FeCoPtNi in Pmm2, +0.8% uniaxial strain along [010]; PBE; magnetization M 1.37 μ_B/atom [measured: unstrained FeCoPtNi (alloy, Fm-3m): saturation moment per atom = 1.452 μB (50 K, isothermal magnetization)]
NiPtCoFe3 in No. 156, -0.75% biaxial strain in the (0001) plane; r²SCAN; magnetization M 1.82 μ_B/atom
Co2MnGe in No. 225; r²SCAN; magnetization M 1.26 μ_B/atom [measured: saturation moment per atom = 1.245 μB (5 K, SQUID magnetometry)]
MnCaO3 in No. 148; PBE; magnetization M 0.00 μ_B/atom